- frankdicksonite (BaF2): DFT-PBE theoretical bandgap energy 6.6 eV; vs experiment: band gap 10.5 eV
- tetragonal Ba2ZrTiO6 [P4/mmm]: HSE03 theoretical bandgap energy 3.4 eV; vs experiment: Ba2ZrTiO6 (alloy, Pm-3m): band gap 3.3 eV (diffuse reflectance)
- vacancy-ordered double perovskite Cs2SnCl6 [Fm-3m], at 2 GPa: SCAN theoretical bandgap energy 3.0 eV; vs experiment: Cs2SnCl6 (Fm-3m) at ambient pressure: optical gap 4.66 eV (diffuse reflectance)
- Mg2Cd2Se3Te [Cm], -1.2% biaxial strain in the (001) plane: PBE+D3(BJ) theoretical bandgap energy 1.1 eV
- hexagonal Pd6MoSi6 [P6/mmm]: DFT-PBEsol theoretical bandgap energy 0.0 eV
- TiSnSi2O8 [C2]: PBE0 (remark: doubtful: the cells may differ in a second way, such as a distortion that only some of them made, so their differences needn't come from the stated change) theoretical bandgap energy 6.2 eV
- CuAu-ordered GaAlN2 [P-4m2]: HSE06@PBE theoretical bandgap energy 4.2 eV
- tetragonal NdAlGe [I41md]: DFT (LDA) theoretical bandgap energy 0.0 eV
- SrBaTi2O6 [P4/mmm], on the lattice of SrBaHf2O6: DFT-r2SCAN theoretical bandgap energy 1.8 eV; vs experiment: Ba0.5Sr0.5TiO3 (alloy, Pm-3m): optical gap 3.2 eV (film, spin-coated at 8000 rpm on Si, annealed at 850 C, Tauc plot from reflectance)
- tetragonal Ga3AlAs4 [P-4m2]: DFT-PBE theoretical bandgap energy 0.5 eV; vs experiment: Ga0.75Al0.25As (alloy, F-43m): band gap 1.81 eV (film, 300 K, direct, reflectivity)
- tetragonal Si2GeSn [P-4m2]: DFT-r2SCAN theoretical bandgap energy 0.4 eV
- rhombohedral LaLuCO [R3m], +3% uniaxial strain along [0001]: HSEsol (remark: doubtful: the step to a band edge, which was taken from another method's bands, may not hold here) theoretical bandgap energy 0.8 eV
- tetragonal CoCuMo2 [P4/mmm]: DFT-PBEsol theoretical bandgap energy 0.0 eV
- GeSi2O6 [C2], -4.5% biaxial strain in the (001) plane: vdW-DF2 theoretical bandgap energy 4.8 eV
- trigonal Mg8S4Se3Te [P3m1]: B3LYP theoretical bandgap energy 2.7 eV
- ilmenite-type CdSnO3, +3% biaxial strain in the (10-10) plane: HSE06@PBE theoretical bandgap energy 2.5 eV; vs experiment: unstrained CdSnO3 (ilmenite, R-3): band gap 3.07 eV
- orthorhombic BiAlPAs [Pmm2], at 0.5 GPa: revTPSS theoretical bandgap energy 0.0 eV
- tetragonal TiO2 [P42/nmc], on the lattice of HfO2: GW (G0W0@PBE) theoretical bandgap energy 2.8 eV; vs experiment: unstrained TiO2 (phase not stated): band gap 3.03 eV (300 K)
- tetragonal BeGeP2 [I-42d], +3% uniaxial strain along [001]: GW (G0W0@PBE) theoretical bandgap energy 1.5 eV
- γ-CuI [F-43m], -2.25% biaxial strain in the (111) plane, other dimensions held: GW (G0W0@PBEsol) theoretical bandgap energy 2.3 eV; vs experiment: unstrained CuI (sphalerite, F-43m): band gap 2.95 eV (298 K, direct)
- cubic Hf3NbS8 [Pm-3m], at 4.5 GPa: DFT-PBE theoretical bandgap energy 0.0 eV
- Li2CaGeO4 [I-42m]: GW (G0W0@PBE) theoretical bandgap energy 6.7 eV
- trigonal Ag2InScO4 [P-3m1]: GW (G0W0@PBE) theoretical bandgap energy 2.0 eV
- SnGe [I212121], -2.4% biaxial strain in the (001) plane: DFT-PBEsol theoretical bandgap energy 0.0 eV
- trigonal InBN2 [P-3m1]: DFT-HSE06 theoretical bandgap energy 0.0 eV
- trigonal MgCd2S3 [P3m1], on the lattice of MgZn2S3: HSE06@PBE theoretical bandgap energy 3.0 eV
- monoclinic SnMoTe4 [P2/m]: DFT-r2SCAN theoretical bandgap energy 0.0 eV
- tetragonal PbTi2SnO6 [P4/mmm]: SCAN theoretical bandgap energy 1.6 eV
- trigonal Ga3AlN4 [P3m1]: HSE06@PBE theoretical bandgap energy 3.7 eV; vs experiment: Al0.25Ga0.75N (alloy, amorphous): optical gap 4.1 eV (film, from transmission cutoff near 300 nm, UV-visible transmission)
- ScLuO3 [P3m1]: GW (G0W0@PBE) (remark: doubtful) theoretical bandgap energy 4.4 eV
- CaHgAsI [Pmm2]: LDA (VWN) theoretical bandgap energy 1.1 eV
- trigonal Mg4H2O5 [P-3m1], +1.5% uniaxial strain along [1-100], other dimensions held: HSE06@PBE theoretical bandgap energy 6.0 eV